First-principles data

BaPbTi2O6 (space group Pmm2); DFT-PBE; E_form: -2.68 eV per atom
intermetallic Mn2FeSn (space group Ama2, orthorhombic); DFT-PBEsol; E_form: 0.08 eV per atom
LuTaO4 (lutetium tantalum oxide) (space group P2/c, monoclinic); DFT-PBEsol (remark: doubtful: it includes the strain energy of another functional's geometry); E_form: -3.26 eV per atom
Bi4Sb4Se6TeS5 (space group Pm, monoclinic); PBEsol+D3 (remark: doubtful: it includes the strain energy of another functional's geometry); E_form: -0.31 eV per atom
In4AsN3 (space group P-43m, cubic); DFT-PBEsol; E_form: 0.11 eV per atom
B1 AgCl; DFT-PBEsol; E_form: -0.42 eV per atom [experimental value: formation enthalpy = -127 kJ/mol (298.15 K)]
Zr2CAl MAX phase (space group P63/mmc); DFT-PBEsol; E_form: -0.72 eV per atom
TiSiN2O (space group P21, monoclinic); DFT-r2SCAN; E_form: -1.93 eV per atom
SnSiC2 (space group Cm, monoclinic); SevenNet-l3i5 (machine-learned potential); E_form: 0.33 eV per atom
BiGaO3 (bismuth gallium oxide) (space group R3c, rhombohedral); SevenNet-l3i5+D3(BJ) (machine-learned potential); E_form: -1.60 eV per atom
Na2TaNbO6 (sodium tantalum niobium oxide) (space group R3, rhombohedral); SevenNet-0 (machine-learned potential); E_form: -2.57 eV per atom
Cd2SeTe (space group P3m1, trigonal); DFT (LDA); E_form: -0.40 eV per atom
intermetallic Mg2Zn (space group P-62m, hexagonal); PET-OMat-S (machine-learned potential); E_form: -0.01 eV per atom
β-Si3N4 (space group P63/m, hexagonal); RPBE (remark: doubtful: it includes the strain energy of another functional's geometry); E_form: -0.94 eV per atom [experimental value: formation enthalpy = -1.226 eV/atom (powder, 298.15 K, fluorine combustion calorimetry)]
InScGe2O7 (space group C2, monoclinic); DFT (LDA) (remark: doubtful: it includes the strain energy of another functional's geometry); E_form: -2.39 eV per atom
ZnLi2SiGeO6 (space group P2, monoclinic); MACE-MPA-0 (machine-learned potential); E_form: -2.20 eV per atom
PbSn3O4 (lead tin oxide) (space group Amm2, orthorhombic); DFT (LDA); E_form: -1.36 eV per atom
Cs2TiF6 (space group P-3m1); SevenNet-0 (machine-learned potential); E_form: -3.27 eV per atom
WNbTeS3, 2D slab; DFT (LDA); E_form: -0.85 eV per atom
VCoSi (vanadium cobalt silicide) (space group F-43m, cubic); MACE-MPA-0 (machine-learned potential); E_form: -0.46 eV per atom
CuPt-ordered AlInP2 (space group R3m, rhombohedral); DFT-PBEsol (remark: doubtful: it includes the strain energy of another functional's geometry); E_form: -0.36 eV per atom
3R-MoTe2, 2D slab, 1 monolayer; DFT (LDA) (remark: doubtful: it includes the strain energy of another functional's geometry); E_form: -0.15 eV per atom
α-quartz GeO2 (space group P3221, trigonal); DFT-PBEsol (remark: doubtful: it includes the strain energy of another functional's geometry); E_form: -1.63 eV per atom [experimental value: formation enthalpy = -131.7 kcal/mol (quartz type)]
Ge2Al2S5 (space group P-3m1, trigonal), 2D slab, 1 monolayer; SevenNet-0 (machine-learned potential) (remark: doubtful: it includes the strain energy of another functional's geometry); E_form: -0.58 eV per atom
WO2F2 (space group Cmcm, orthorhombic), 2D slab, 1 monolayer; rev-vdW-DF2; E_form: -2.48 eV per atom
MgP2TiS6 (space group C2, monoclinic), 2D slab, 1 monolayer; PET-OMat-S (machine-learned potential) (remark: not the ground state; doubtful: it includes the strain energy of another functional's geometry); E_form: -0.70 eV per atom
TiHfPbSrO6 (space group Pmmm, orthorhombic); DFT-PBE (remark: doubtful: it includes the strain energy of another functional's geometry); E_form: -2.83 eV per atom
Hf2Ti6C5 (space group R-3m); revTPSS (remark: doubtful: it includes the strain energy of another functional's geometry); E_form: -0.86 eV per atom
spinel CdAl2O4 (space group Fd-3m); DFT-r2SCAN; E_form: -2.74 eV per atom [experimental value: formation enthalpy = -1917 kJ/mol (298 K, Kubaschewski's thermochemical tables)]
Mg3PbO4 (magnesium lead oxide) (space group I4mm, tetragonal); rev-vdW-DF2; E_form: -2.13 eV per atom
ZnHfO3 (zinc hafnium oxide) (space group R3c, rhombohedral); DFT-PBEsol; E_form: -2.64 eV per atom
YAlO3 (space group R32); DFT-PBEsol; E_form: -3.22 eV per atom [experimental value: YAlO3 (perovskite, Pnma): formation enthalpy = -1813.4 kJ/mol, or -3.7589 eV/atom (298 K)]